{"formula": "rock-salt GdN", "xc": "PBE", "density of states within about 0.2 eV of the Fermi energy [states/eV per atom]": 0.046, "spin polarisation of the electronic states near the Fermi level [%]": 84.80, "maximum atom-resolved spin moment [μ_B]": 7.124, "expt.": "GdN (Fm-3m): ordered moment = 7 μB (film, 79.4 nm, for Gd, SQUID saturation magnetisation)"}
{"formula": "FeNbS₄", "sg": "P-6m2", "case": "spins ferromagnetic", "xc": "r2SCAN+rVV10", "density of states within about 0.2 eV of the Fermi energy [states/eV per atom]": 0.590, "spin polarisation of the electronic states near the Fermi level [%]": 11.00, "maximum atom-resolved spin moment [μ_B]": 2.212}
{"formula": "HfZrNbN₃", "sg": "Imm2", "case": "+2.25% biaxial strain in the (100) plane, other dimensions held", "xc": "MS2", "density of states within about 0.2 eV of the Fermi energy [states/eV per atom]": 0.352}
{"formula": "zinc-blende FeN", "case": "at 12 GPa", "xc": "r2SCAN", "remark": "doubtful", "density of states within about 0.2 eV of the Fermi energy [states/eV per atom]": 0.532, "average vF [10⁵ m/s]": 4.181}
{"formula": "Heusler Ni₂MnSn", "case": "+0.8% biaxial strain in the (111) plane", "xc": "LDA", "density of states within about 0.2 eV of the Fermi energy [states/eV per atom]": 0.700, "average vF [10⁵ m/s]": 4.034, "spin polarisation of the electronic states near the Fermi level [%]": -30.86, "maximum atom-resolved spin moment [μ_B]": 3.228, "elastic strain energy [meV/atom]": 1.651, "average of the two in-plane principal stresses (tension taken as positive) [GPa]": 2.678}
{"formula": "SnWS₂Se₂", "sg": "P3m1", "case": "on the lattice of SnGeS2Se2", "xc": "rVV10", "density of states within about 0.2 eV of the Fermi energy [states/eV per atom]": 0.330, "polycrystalline shear modulus in the Voigt-Reuss-Hill approximation [GPa]": 21.20, "VRH-averaged elastic modulus E [GPa]": 52.68, "C11 [GPa]": 102.0, "C12 [GPa]": 26.19, "C13 [GPa]": 13.84}
{"formula": "NbWS₂Se₂", "case": "atomically thin sheet, -1% uniaxial strain along a shortest lattice vector", "xc": "PBEsol", "density of states within about 0.2 eV of the Fermi energy [states/eV per atom]": 0.546, "elastic strain energy [meV/atom]": 1.230, "uniaxial membrane stress (negative in compression) [N/m]": -1.169}
{"formula": "TiNbN2", "sg": "P3m1", "xc": "PBE", "density of states within about 0.2 eV of the Fermi energy [states/eV per atom]": 0.705, "average vF [10⁵ m/s]": 2.833}